First-principles data

Crystal  Space group  Functional  Volume [Å³ per atom]  observed
monoclinic AlCuSeTe  Cc  DFT-HSE06  24.7  -
Li2CdSnSe4  I-42m  DFT-PBEsol  25.5  Li2CdSnSe4 (Pna21): volume = 25.80 Å³/atom (293 K, diffraction)
rhombohedral Ga₃In₂P₄Sb  R3m  r²SCAN+SOC  24.1  -
Mg3Y  Pm-3m  DFT-HSE06  25.5  -